Computed values

SevenNet-0 (machine-learned potential) predicts that α-zinc phosphide (external pressure of 10 GPa) has a cell volume per atom of 16.8 A^3/atom. In the lab, Zn3P2 (P42/nmc) at ambient pressure shows a volume of 18.59 Å³/atom (diffraction).

r2SCAN gives Ca2GaNbO6 [I4/m] a cell volume per atom of 11.6 A^3/atom.

MACE-MPA-0 (machine-learned potential) predicts that tetragonal Fe4CoNi15 [P4/mmm] (external pressure of 3 GPa) has a cell volume per atom of 11.0 A^3/atom.

HSE06+D3 predicts that C4H7BrClNS2 [Cc] has a cell volume per atom of 13.3 A^3/atom.

r2SCAN predicts that trigonal CuAu2In2 [P-3m1] has a cell volume per atom of 19.8 A^3/atom.

SevenNet-l3i5 (machine-learned potential) gives Fe2Co2Ni [R3m] a cell volume per atom of 11.2 A^3/atom.

r2SCAN predicts that triclinic Ir2RhSe8 [P-1] has a cell volume per atom of 19.8 A^3/atom.

HSE06 gives ZnPb4S4Se [R3m] a cell volume per atom of 25.3 A^3/atom.

r2SCAN gives monoclinic Cd2As3I [C2/c] ((010) in-plane biaxial strain of +2%) a cell volume per atom of 27.9 A^3/atom. Experiment gives unstrained Cd2As3I (C2/c) a volume of 26.35 Å³/atom (diffraction).

SOGGA gives rhombohedral In6AlAs6Sb [R3m] a cell volume per atom of 28.0 A^3/atom.

PBEsol predicts that trigonal Mg3Zn5S6Te2 [P3m1] has a cell volume per atom of 22.6 A^3/atom.

PBEsol predicts that monoclinic Al4N3As [Cm] has a cell volume per atom of 13.0 A^3/atom.

r2SCAN predicts that monoclinic In6Al3GaP10 [Pm] ((100) in-plane biaxial strain of -1.5%) has a cell volume per atom of 23.0 A^3/atom.

r²SCAN+D3(BJ) predicts that triclinic C16H11ClO [P1] ((001) in-plane biaxial strain of -0.5%) has a cell volume per atom of 9.9 A^3/atom. As measured, unstrained C16H11ClO (P1) has a volume of 10.22 Å³/atom (100 K, diffraction).

r2SCAN predicts that monoclinic Y6As2SbBi3 [C2/m] (external pressure of 4 GPa) has a cell volume per atom of 27.3 A^3/atom.

r2SCAN predicts that tetragonal Hf3FeIr2 [P4/mmm] ((001) in-plane biaxial strain of -2.4%) has a cell volume per atom of 16.4 A^3/atom.